DFT results

Compound, Symmetry, Case, Method, Remark, Result, measured
Mg₂Zn₅O₇, Imm2, Imm2 order with 43% unlike pairs, rigid-ion Morse (force field), -, energy relative to the Imm2 order with 29% unlike pairs -0.146 meV/atom, -
FeBi₂PbO₆, R3, R3 order with 29% unlike pairs, HSE06, -, largest spin moment on one atom 4.111 μB, -
Li2SnTe3, Cm, Cm order, r2SCAN, -, computed band gap 0.35 eV, -
SnSi4O9, C2, -, BLYP, -, computed band gap 3.56 eV, -
Mg₄Pd₂GaAl, P6̄m2, -, PBEsol, -, computed band gap 0.00 eV, -
Pb₃SnTe₄, C2/m, +1% biaxial strain in the (001) plane, M06-SX, -, computed band gap 0.94 eV, -
Ca₂ScTaO₆, Fm3̄m, -, MS-PBEl, -, hole mass (harmonic mean over directions) 1.321 m_e, -
Cu₂HgSiSSe₃, Cm, -, HSE06, -, computed smallest direct gap 1.166 eV; hole mass (harmonic mean over directions) 0.330 m_e, -
tetragonal TaRu, -, +1% biaxial strain in the (100) plane, r2SCAN, -, reflectance at 589 nm 49.91 %; refractive index at 589 nm 3.996; extinction coefficient at 589 nm 2.637; refractive index at 193 nm 1.411, -
Zr₅W₂, R3̄m, -, PET-MAD-S 1.6 (machine-learned potential), -, energy of formation 0.17 eV/atom, -
Ti₃Ru₄Ni₂Al₃, P3̄m1, P-3m1 order with 33% unlike pairs, PET-OMat-S (machine-learned potential), -, energy of formation -0.74 eV/atom, -
scheelite-type ScVO4, I41/a, -1.6% uniaxial strain along [110], PET-OMat-S (machine-learned potential), -, volume 10.8 Å³/atom, "unstrained ScVO4 (I41/amd): volume 11.79 Å³/atom (296 K, diffraction)"
spinel cadmium aluminate, Fd3̄m, at 4 GPa, PBEsol, doubtful, hole mass (harmonic mean over directions) 0.721 m_e, -
MgHf₃N₄, I4/mmm, -, MACE-MPA-0 (machine-learned potential), -, lowest optical phonon at the zone centre (negative if imaginary) 98.91 cm⁻¹, -
Ru₈Ga, I4/mmm, -, AM05, -, density of states within about 0.2 eV of the Fermi level 0.823 states/eV per atom, -
BeAg₂SiTe₃S, P1, -, PBEsol, -, energy of formation -0.20 eV/atom, -